{"compound": "Pb4AuPd3Na4", "space_group": "C222", "method": "DFT-PBE", "remark": "doubtful: it includes the strain energy of another functional's geometry", "ΔHf [eV per atom]": -0.2}
{"compound": "ordered Hf0.25Ti0.75", "space_group": "P6_3/mmc", "method": "DFT (LDA)", "remark": "doubtful: it includes the strain energy of another functional's geometry", "ΔHf [eV per atom]": 0.0}
{"compound": "NiZrGe2", "space_group": "Pmn2_1", "method": "vdW-DF-cx", "remark": "doubtful: it includes the strain energy of another functional's geometry", "ΔHf [eV per atom]": -0.5}
{"compound": "fluorite-type CuAl2", "observed": "CuAl2 (I4/mcm): formation enthalpy -9.75 kcal/mol (298 K)", "method": "DFT-PBEsol", "remark": "doubtful: it includes the strain energy of another functional's geometry", "ΔHf [eV per atom]": -0.2}
{"compound": "GaAl5Sb6", "space_group": "Pmm2", "method": "DFT-r2SCAN", "ΔHf [eV per atom]": -0.3}
{"compound": "ZnHgMgS3", "space_group": "P3m1", "method": "DFT-PBEsol", "ΔHf [eV per atom]": -0.8}
{"compound": "GeP", "system": "freestanding sheet", "method": "DFT-PBE", "ΔHf [eV per atom]": 0.0}
{"compound": "zincblende InSb", "observed": "formation enthalpy -30.5 kJ/mol (298.15 K)", "method": "WC", "remark": "doubtful: it includes the strain energy of another functional's geometry", "ΔHf [eV per atom]": -0.1}
{"compound": "ordered In0.5Ga0.5Sb", "space_group": "Pmn2_1", "method": "DFT-PBEsol", "remark": "doubtful: it includes the strain energy of another functional's geometry", "ΔHf [eV per atom]": -0.1}
{"compound": "Ga2RuLi", "space_group": "Fm-3m", "method": "DFT-PBEsol", "remark": "doubtful: it includes the strain energy of another functional's geometry", "ΔHf [eV per atom]": -0.3}
{"compound": "TiK4O4", "space_group": "P-1", "method": "WC", "remark": "doubtful: it includes the strain energy of another functional's geometry", "ΔHf [eV per atom]": -2.1}
{"compound": "ordered Ga0.8Al0.2As", "space_group": "Cm", "method": "AM05", "remark": "doubtful: it includes the strain energy of another functional's geometry", "ΔHf [eV per atom]": -0.4}
{"compound": "HfN", "space_group": "P6_3mc", "observed": "HfN (Fm-3m): formation enthalpy -373.6 kJ/mol (298.15 K)", "method": "PET-OMat-S (machine-learned potential)", "ΔHf [eV per atom]": -1.4}
{"compound": "InBiMnTe4", "space_group": "R3m", "system": "freestanding sheet, 1 layer", "method": "PBE+D3(BJ)", "ΔHf [eV per atom]": -0.1}
{"compound": "ordered Ga0.5Al0.5As", "space_group": "Cm", "method": "PW91", "remark": "doubtful: it includes the strain energy of another functional's geometry", "ΔHf [eV per atom]": -0.4}
{"compound": "ordered Zr0.5Ti0.5Si", "space_group": "Pmc2_1", "method": "SevenNet-l3i5 (machine-learned potential)", "ΔHf [eV per atom]": -0.8}
{"compound": "ZnMgSi2P4", "space_group": "P2_1", "method": "DFT (LDA)", "remark": "doubtful: it includes the strain energy of another functional's geometry", "ΔHf [eV per atom]": -0.4}
{"compound": "GaIn2P2Sb", "space_group": "P3m1", "method": "PET-MAD-S 1.6 (machine-learned potential)", "ΔHf [eV per atom]": -0.2}
{"compound": "MoW2Si6", "space_group": "C222", "method": "DFT (LDA)", "ΔHf [eV per atom]": -0.4}
{"compound": "K2NaCsCl4", "space_group": "Amm2", "method": "DFT-r2SCAN", "ΔHf [eV per atom]": -2.0}
{"compound": "delta′-Ti2N", "observed": "Ti2N (P42/mnm): formation enthalpy -397.4 kJ/mol (handbook value quoted as experimental)", "method": "DFT-PBEsol", "ΔHf [eV per atom]": -1.5}
{"compound": "cubic BN", "observed": "formation enthalpy -266.1 kJ/mol (cubic (c-BN), 298 K)", "method": "RPBE", "remark": "doubtful: it includes the strain energy of another functional's geometry", "ΔHf [eV per atom]": -1.3}
{"compound": "Ge2Sb2Te5", "space_group": "Cm", "observed": "Ge2Sb2Te5 (layered tetradymite-like, P-3m1): formation enthalpy -96.16 kJ/mol (298 K, silver-saturated, extrapolated from 455-505 K, EMF of galvanic cells)", "method": "DFT (LDA)", "remark": "doubtful: it includes the strain energy of another functional's geometry", "ΔHf [eV per atom]": 0.0}
{"compound": "Co2WZr3Si3", "space_group": "Amm2", "method": "MACE-MPA-0 (machine-learned potential)", "ΔHf [eV per atom]": -0.7}